First-principles data

r²SCAN+rVV10 run on CsEu2Cl5 (I4/mcm) finished: formation enthalpy = -2.72 eV atom⁻¹
r²SCAN+rVV10 run on Y6Bi3Sb2Te (C2/m) finished: formation enthalpy = -1.32 eV atom⁻¹
r²SCAN run on Zr5Al4 (P63/mcm) finished: formation enthalpy = -0.46 eV atom⁻¹ [measured: formation enthalpy -468 kJ/mol (Knudsen effusion)]
r²SCAN+rVV10 run on C23H14N2 (P21) finished: formation enthalpy = 0.04 eV atom⁻¹
r²SCAN run on Ca2Pd6Sb (C2/m) finished: formation enthalpy = -0.64 eV atom⁻¹
r²SCAN run on LiGdSe2 (I41/amd) finished: formation enthalpy = -1.91 eV atom⁻¹
r²SCAN run on CrNiPt2 (P4/mmm) finished: formation enthalpy = -0.29 eV atom⁻¹
r²SCAN run on BaGd2Si2S8 (Cc) finished: formation enthalpy = -1.70 eV atom⁻¹
r²SCAN+U+rVV10 run on RbMgNiCl6 (C2) finished: formation enthalpy = -1.49 eV atom⁻¹
r²SCAN run on Sr2GeO4 (P21/m) finished: formation enthalpy = -2.67 eV atom⁻¹
r²SCAN run on Ag3(PO4)2 (P-1) finished: formation enthalpy = -1.37 eV atom⁻¹
r²SCAN run on Ti6InAl5 (Immm) finished: formation enthalpy = -0.41 eV atom⁻¹
r²SCAN run on LaMg2Al (Cmcm) finished: formation enthalpy = -0.24 eV atom⁻¹
r²SCAN run on Y2W2O9 (P21/c) finished: formation enthalpy = -3.01 eV atom⁻¹
r²SCAN+rVV10 run on CH3Cl (Cmc21) finished: formation enthalpy = -0.32 eV atom⁻¹
r²SCAN run on Sr2CaF6 (Immm) finished: formation enthalpy = -4.23 eV atom⁻¹